DFT results

r2SCAN meta-GGA gives Br2 Cs1 (C2/m) a theoretical band gap of 2.22 eV.

DFT (PBEsol) predicts that C4 Hf3 Ta1 (I4/mmm) has a phonon-limited resistivity at 300 K of 13.9 μΩ cm.

HISS predicts that Cd2 Ga1 Li1 O4 (I-42m) has a theoretical smallest direct gap of 3.339 eV and a hole mass (harmonic mean over directions) of 0.925 m_e.

When Ge2 Ta1 (P6222) is measured, the volume is 15.79 Å³/atom (diffraction). DFT (PBEsol) predicts that Ge2 Ta1 (Fddd) has a volume of 15.9 Å³/atom.

PET-OMAD-S (machine-learned potential) gives Al1 Mo3 Ta1 Zr3 (R3) an elastic constant C44 of 69.90 GPa, a Poisson's ratio (Hill average) of 0.319, a longitudinal speed of sound in a polycrystal of 5.068 km/s, a transverse speed of sound in a polycrystal of 2.612 km/s and an elastic Debye temperature of 333.3 K.

r2SCAN+rVV10 predicts that Mo1 N2 Ti2 V1 (Imm2) has a volume of 11.8 Å³/atom.

MACE-MPA-0 (machine-learned potential) predicts that MgCd2ZnTe4 (R3m) has a formation energy of -0.58 eV/atom.

GW (G0W0 from r2SCAN) predicts that Cd2 Hg1 Te6 Zn3 (P3m1) has a theoretical band gap of 1.21 eV.

HSEsol gives Al2 Pt1 Sr1 Zn1 (I4mm) a lowest optical phonon at the zone centre (negative if imaginary) of 90.47 cm⁻¹.

HSE06 hybrid DFT gives P4 Sr1 (P21/c) a mean distance from the Sr site to its 6 nearest neighbours of 3.133 Å.

r2SCAN meta-GGA predicts that Au1 Ga1 Zr1 (C2/m) has a volume of 18.3 Å³/atom.

SevenNet-l3i5 (machine-learned potential) predicts that Lu3 Mg1 Y2 (P4/mmm) has a formation energy of 0.01 eV/atom.

PET-OMat-S (machine-learned potential) predicts that Al2 As3 Ga2 P1 (Fmm2) (-1.5% biaxial strain in the (001) plane) has a volume of 22.5 Å³/atom.

HSE06 hybrid DFT gives IrRh7 (Fm-3m) a theoretical band gap of 0.00 eV.

PBEsol+D3(BJ) gives Ga1 Ge1 K1 S3 Se1 (P1) a volume of 25.0 Å³/atom.

HSE06 hybrid DFT predicts that Al5 As2 P3 (Cm) has a theoretical smallest direct gap of 2.439 eV and a hole mass (harmonic mean over directions) of 0.341 m_e.

r2SCAN meta-GGA predicts that Zn2SiO4 (P-3m1) (remark: without LO-TO splitting) has a highest zone-center phonon frequency of 941 cm-1.

Experimentally, unstrained Al1 F5 Mn1 (phase not stated) has an ordered moment of 4.05 μB (for Mn, 1.2 K). r2SCAN+rVV10 gives Al1 F5 Mn1 (Immm) (+1.6% biaxial strain in the (100) plane) a largest spin moment on one atom of 4.397 μB, an energy relative to the unstrained cell of 4.566 meV/atom and a mean in-plane stress, positive in tension of 3.678 GPa.

DFT (PBEsol) gives K2 O3 Te1 (Cc) a hole mass (harmonic mean over directions) of 2.932 m_e, a shear modulus (Hill average) of 12.76 GPa, a Young's modulus (Hill average) of 32.57 GPa, a Poisson's ratio (Hill average) of 0.276 and a longitudinal speed of sound in a polycrystal of 3.386 km/s.

HSE06 hybrid DFT predicts that B1 Ir1 (P-6m2) has a density of states within about 0.2 eV of the Fermi level of 0.288 states/eV per atom and a mean Fermi velocity of 5.217 10⁵ m/s.

rVV10 predicts that Li1 Te2 Y1 (R3m) has a lowest optical phonon at the zone centre (negative if imaginary) of 23.20 cm⁻¹.

DFT (PBEsol) gives Ag1 O1 Se1 Y1 (P4/nmm) a lowest optical phonon at the zone centre (negative if imaginary) of 32.60 cm⁻¹.

r2SCAN meta-GGA gives Te8 Tl3 Y3 Zr1 (R-3m) a volume of 36.2 Å³/atom.

r2SCAN meta-GGA gives Al9 Nb2 Ti1 (Fmmm) (at 10 GPa) a lattice constant a of 5.300 Å, a lattice constant b of 8.382 Å, a lattice constant c of 15.89 Å, a density of 4.484 g/cm³, a mean distance to the nearest neighbour of 2.638 Å and a shortest distance from Ti to its first shell of neighbours of 2.622 Å.